HSE06@PBE gives cubic RbMgLaMoO6 in F-43m, No. 216 a computed direct gap Eg,dir of 3.891 eV. Measurements on Se (P3221) at ambient pressure find a smallest direct gap of 1.95 eV (at an unstated temperature). HSE06@PBE predicts that trigonal Se in P3221 (at 6 GPa) has a computed direct gap Eg,dir of 0.752 eV. rev-vdW-DF2 gives trigonal ordered W0.25Mo0.75Se0.25Te1.75 in P3m1, No. 156 (+1.5% biaxial strain in the (0001) plane) a computed direct gap Eg,dir of 0.421 eV. PBEsol gives GaAlPSb in Pmm2 a computed direct gap Eg,dir of 0.315 eV. Experiment gives unstrained SrTiO3 (perovskite, Pm-3m) a smallest direct gap of 3.75 eV (ellipsometry). GW (G0W0@PBE) gives cubic strontium titanium trioxide (-3% biaxial strain in the (111) plane) a computed direct gap Eg,dir of 3.537 eV. HSE06 predicts that InGaSSe in P-6m2 has a computed direct gap Eg,dir of 1.435 eV. In experiments on unstrained AlSb (F-43m), the smallest direct gap is 2.22 eV (300 K). GW (G0W0@PBE) predicts that zincblende aluminium antimonide (+2% biaxial strain in the (001) plane) has a computed direct gap Eg,dir of 1.847 eV. HSEsol gives tetragonal LaLuAl2O6 in I-42m, No. 121 a computed direct gap Eg,dir of 5.319 eV. PW91 gives Cd5Se2Te3 in I-4m2 (at 3 GPa) a computed direct gap Eg,dir of 0.552 eV. Experimentally, LiAsSe2 (Cc) has a band gap of 1.06 eV (powder). HSE03 gives LiAsSe2 in R-3m a computed direct gap Eg,dir of 1.584 eV. HSE06 predicts that monoclinic Pb2ScTaS6 in C2/m, No. 12 (+1% uniaxial strain along [100]) has a computed direct gap Eg,dir of 1.359 eV. HSE06@PBE gives monoclinic Y2C2N4O in C2/c, No. 15 (-0.5% biaxial strain in the (001) plane) a computed direct gap Eg,dir of 4.979 eV.